Compound; Space group; Case; Method; Remark; Computed band gap [eV]; experiment
rhombohedral GeBi2Se2Te2; #166; -; r2SCAN+rVV10; doubtful: the gap is so narrow that the bands may be crossed or inverted; 0.0; -
double perovskite barium nickel tungstate; -; -; PBEsol; doubtful; 0.9; band gap = 3.2 eV (powder, UV-visible diffuse reflectance)
novgorodovaite (CaCH2O3Cl); -; (001) plane strained biaxially by +2%; r2SCAN+D3(BJ); -; 4.0; -
rhombohedral LiLa2FeO6; #148; (0001)-plane biaxial strain: +2.4%, cell clamped out of plane; PBEsol; doubtful: two programs disagree under PBEsol; 0.5; -
Pb2HfZrO6; I4mm; at 5 GPa; HSE06; -; 3.2; -
orthorhombic ordered W0.75Mo0.25O3; #25; -; HSE06@PBE; -; 2.0; -
Ag4ClI3; P3m1; +1.5% shear strain between [1-100] and [0001]; HSE06@PBE; -; 2.0; -
orthorhombic Ba2SrTi3O9; #25; uniaxially strained by +2% along [010]; PBE0; -; 4.0; -